Calculated properties

In the lab, CsHoZnTe3 (Cmcm) shows a volume of 35.31 Å³/atom (153 K, diffraction).
Q: What does r2SCAN+D3 give for CsHoZnTe3 (cesium holmium zinc telluride) in Cmcm?
A: The average volume per atom is 35.4 A^3/atom.

In the lab, CaNb2O6 (Pbcn) shows a volume of 12.41 Å³/atom (diffraction).
Q: What does optB88-vdW give for columbite-type calcium metaniobate?
A: The average volume per atom is 12.7 A^3/atom.

Task: estimate the LDA result for InAlP2 in I-42d.
Answer: average volume per atom 22.2 A^3/atom

In experiments on NaLiHSiB3O8 (P21/c), the volume is 9.90 Å³/atom (298 K, diffraction).
Task: estimate the optB88-vdW result for NaLiHSiB3O8 in P21/c.
Answer: average volume per atom 9.9 A^3/atom

Task: estimate the HSE result for filled skutterudite LaFe4Sb12.
Answer: average volume per atom 23.3 A^3/atom

Experiment gives V3Si (Pm-3n) a volume of 13.03 Å³/atom (diffraction).
Task: estimate the optB86b-vdW result for cubic trivanadium silicide.
Answer: average volume per atom 12.8 A^3/atom

Experimentally, CdCO3 (R-3c) has a volume of 11.39 Å³/atom (diffraction).
Q: What does rVV10 give for otavite (cadmium carbonate) in R-3c?
A: The average volume per atom is 11.8 A^3/atom.

As measured, LiF (Fm-3m) has a volume of 8.17 Å³/atom (diffraction).
Q: What does PET-OMATPES (a learned potential that was trained on r2SCAN), at its own relaxed structure and not DFT's give for LiF in Fm-3m?
A: The average volume per atom is 7.8 A^3/atom.